First-principles data

In the lab, WS2 (R3m) shows an electron affinity of 3.62 eV (film, 1 layer, inverse photoemission with UPS). When a sheet of 2H-WS2 (space group P63/mmc) (3 layers) is calculated with r2SCAN+rVV10, the electron affinity χ is 4.02 eV.
We ran r2SCAN on the (001) facet of K1 Sb1 Se2 (space group P2/c, monoclinic) (film thickness 18.8 Å) (remark: doubtful: it includes the strain energy of another functional's geometry) and found that its γ_surf is 0.14 J/m².